crystal	symmetry	system	functional	remark	result	experiment
Bi2Sb2SeTe5	-	two-dimensional (2D) nanosheet	DFT (PBE)	-	theoretical largest eigenvalue gap in the neighborhood of the Fermi level 0.873 eV; theoretical energy separation between the highest filled and lowest empty states 0.873 eV	-
cubic Cs2AgBiCl6	-	-	HSEsol	-	theoretical largest eigenvalue gap in the neighborhood of the Fermi level 2.756 eV; theoretical energy separation between the highest filled and lowest empty states 2.756 eV	band gap = 2.77 eV (cubic double perovskite, powder, optical absorption)
BaSrScTaO6	F-43m, #216	-	revTPSS	-	theoretical largest eigenvalue gap in the neighborhood of the Fermi level 3.223 eV; theoretical energy separation between the highest filled and lowest empty states 3.223 eV	-
theta-Al2O3	C2/m, #12	neutral vacant oxygen site (site 3 of 3), supercell size: 30 atoms	PBEsol+D3(BJ)	-	theoretical largest eigenvalue gap in the neighborhood of the Fermi level 3.280 eV; theoretical energy separation between the highest filled and lowest empty states 3.280 eV	undoped Al2O3 (θ, C2/m): band gap = 7.4 eV
KNaI2	R-3m, #166	chlorine dopant on an iodine site, 1 in every 14 substituted	HSE06@PBE	-	theoretical largest eigenvalue gap in the neighborhood of the Fermi level 4.737 eV; theoretical energy separation between the highest filled and lowest empty states 4.737 eV	-
C	-	phosphorus on a lattice site in a sheet, 1 in every 32 substituted	r2SCAN meta-GGA	doubtful	theoretical largest eigenvalue gap in the neighborhood of the Fermi level 0.578 eV	-
SnGeO4	Cmmm	N substituting for O (next to 1 Ge and 2 Sn), 1 in 16	HSE06@PBE	-	theoretical largest eigenvalue gap in the neighborhood of the Fermi level 2.394 eV; theoretical energy separation between the highest filled and lowest empty states 2.394 eV; total magnetic moment per cell 1 μ_B; maximum atom-resolved spin moment 0.293 μ_B	-
PbGe2SiO8	C2	N substituting for O (site 4 of 4), 12.5% N	DFT (PBE)	-	theoretical largest eigenvalue gap in the neighborhood of the Fermi level 1.764 eV	-
Na3AsSe3	P213, #198	-	HSE06@PBE	-	theoretical largest eigenvalue gap in the neighborhood of the Fermi level 2.916 eV; theoretical energy separation between the highest filled and lowest empty states 2.916 eV	-
MgZn5O6	P3m1, #156	fluorine dopant on an oxygen site (site 2 of 6), 1 in every 18 substituted	r2SCAN meta-GGA	doubtful	theoretical largest eigenvalue gap in the neighborhood of the Fermi level 1.167 eV	-
Mg3ZnF8	Pmmm, #47	neutral vacant magnesium site (site 3 of 3), supercell size: 36 atoms	r2SCAN meta-GGA	-	theoretical largest eigenvalue gap in the neighborhood of the Fermi level 6.160 eV; theoretical energy separation between the highest filled and lowest empty states 0.000 eV	-
cristobalite-type BPO4	I-4, #82	neutral vacant oxygen site, supercell size: 30 atoms	mBJ	-	theoretical largest eigenvalue gap in the neighborhood of the Fermi level 9.115 eV; theoretical energy separation between the highest filled and lowest empty states 9.115 eV	-